WMoO5 (space group Amm2), +2.4% biaxial strain in the (001) plane / r²SCAN / length of lattice vector a: 3.881 Å / b: 3.826 Å / c lattice constant: 12.87 Å / density: 6.255 g/cm³ / average nearest-neighbor distance: 1.919 Å / shortest O–X distance (X in the first shell): 1.831 Å
ZrWSe5 (space group I4mm) / GFN1-xTB (tight binding) / computed VBM–CBM gap: 0.0 eV
Al$_{5}$InN$_{6}$ (space group P3m1) / SCAN / volume per atom: 11 Å³ per atom
InBPSb (space group R3m), external pressure of 3 GPa / GGA-PBEsol / computed minimum direct band gap: 0.727 eV
rutile TiO2 (space group P42/mnm), +1% uniaxial strain along [001] / GGA-PBEsol / length of lattice vector a: 4.579 Å / c lattice constant: 2.972 Å / density: 4.257 g/cm³ / average nearest-neighbor distance: 1.952 Å / shortest Ti–X distance (X in the first shell): 1.952 Å / maximum first-shell bond length around titanium: 1.972 Å; vs experimental value: unstrained TiO2 (rutile, P42/mnm): a = 4.593, c = 2.961 Å, density = 4.25 g/cm³ (from X-ray cell)
NbHfTe$_{4}$, atomically thin sheet / WC / electron work function: 4.6 eV
Cd$_{4}$Sn$_{2}$Se$_{3}$Te$_{3}$ (space group Cm) / MACE-MPA-0 (machine-learned potential) / G$_{Hill}$: 12.33 GPa / polycrystalline Young's modulus (Hill): 32.20 GPa
ordered In$_{0.25}$Ga$_{0.75}$Sb (space group I$\bar{4}$2m), I$\bar{4}$2m-type ordering / PET-OMat-S (machine-learned potential) / G$_{Hill}$: 24.15 GPa / polycrystalline Young's modulus (Hill): 60.70 GPa / ω$_{max}$(Γ) of the simulation cell: 206.2 1/cm / ΔE relative to the P$\bar{4}$m2 configuration: -1.219 meV/atom / Poisson's ratio (Hill): 0.257 / empirical-model Hv: 3.646 GPa
SnPbP$_{2}$ (space group P3m1) / RPBE+D3 / volume per atom: 32 Å³ per atom
Mn3Pd20P6 (space group Fm-3m) / GGA-PBE / maximum site-projected spin moment: 4.270 μ_B
Ni2AgAl2 (space group R-3m) / PET-OMat-S (machine-learned potential) / E$_{form}$: -0.1 eV/atom
cubic cesium iodide / PET-MAD-S 1.6+D3(BJ) (machine-learned potential) / volume per atom: 47 Å³ per atom; vs experimental value: volume = 47.62 Å³/atom (diffraction)
CdZnSn2O6 (space group R3), -0.5% uniaxial strain along [11-20] / LDA / strain energy: 0.179 meV/atom / stress along the uniaxial loading direction (positive for tension): -0.959 GPa
InHg (space group R$\bar{3}$m), -2.25% biaxial strain parallel to (0001) / GGA-PBE / ε$_{⊥}$ (normal to the (0001) plane): 3.213 %
TiHfSn$_{2}$O$_{6}$ (space group P4/mmm) / CHGNet 0.3.0 (machine-learned potential) / volume per atom: 13 Å³ per atom
CoMnCa$_{2}$O$_{6}$ (space group P4/mmm) / PET-OMat-S (machine-learned potential) / bulk modulus: 130 GPa
Cs2SnBrI5 (space group I4mm), -1.2% biaxial strain in the (001) plane / PET-MAD-S 1.6 (machine-learned potential) / strain energy: 0.475 meV/atom / average of the two in-plane principal stresses (tension taken as positive): -0.166 GPa
HfGeO4 (space group P-4m2), on the lattice of HfZrO4 / GGA-PBE / computed VBM–CBM gap: 0.3 eV
TiYLa$_{2}$O$_{6}$ (space group P3m1) / GGA-PBE / E$_{form}$: -3.2 eV/atom
rubidium hydroxide (space group P2$_{1}$/m) / PBE0@PBE / computed VBM–CBM gap: 5.7 eV
ordered Ta$_{0.5}$Nb$_{0.5}$P (space group Imm2) / RPBE / volume per atom: 16 Å³ per atom
Ni$_{3}$W$_{2}$Si Laves phase / GGA-PBEsol / density of states N(E) averaged over approximately E$_{F}$ ± 0.4 eV: 0.942 states/eV per atom
FeScGe (space group P$\bar{6}$2m), ε_[0001] = -0.8%, uniaxial / GGA-PBE / volume per atom: 16 Å³ per atom
TaYS$_{4}$ (space group P$\bar{4}$m2) / MACE-MPA-0 (machine-learned potential) / E$_{form}$: -1.1 eV/atom
rock salt titanium nitride (space group Fm$\bar{3}$m) / GGA-PBE (remark: without LO-TO splitting) / top zone-centre optical mode: 507 1/cm
Co$_{3}$IrSi$_{8}$ (space group Cmmm) / SevenNet-0 (machine-learned potential) / frequency of the lowest Γ-point optical mode (negative values denote imaginary frequencies): -55.52 1/cm
Sn$_{2}$SrAs$_{2}$ (space group R$\bar{3}$m) / r²SCAN / frequency of the lowest Γ-point optical mode (negative values denote imaginary frequencies): 59.94 1/cm
AlMo$_{2}$ (space group I4/mmm) / LAK / density of states N(E) averaged over approximately E$_{F}$ ± 0.2 eV: 0.752 states/eV per atom / Fermi velocity averaged over the Fermi surface: 3.691 10⁵ m/s
TaMoSe2Te2 (space group P-6m2) / LDA / density of states N(E) averaged over approximately E$_{F}$ ± 0.2 eV: 0.843 states/eV per atom
PtSeTe (space group P3m1) / GGA-PBE / density of states N(E) averaged over approximately E$_{F}$ ± 0.2 eV: 0.335 states/eV per atom / Fermi velocity averaged over the Fermi surface: 5.486 10⁵ m/s
Nb$_{2}$Ru$_{3}$N$_{5}$ (space group R$\bar{3}$m) / PET-OMat-S (machine-learned potential) / G$_{Hill}$: 66.87 GPa / polycrystalline Young's modulus (Hill): 186.1 GPa / C11: 441.0 GPa / C12: 225.9 GPa / C13: 240.5 GPa / C33: 317.7 GPa
ordered Hf$_{0.25}$Zr$_{0.75}$Se$_{2}$ (space group P$\bar{3}$m1), +1.6% biaxial strain parallel to (0001) / optB86b-vdW (remark: doubtful: the gap is so narrow that the bands may be crossed or inverted) / computed VBM–CBM gap: 0.1 eV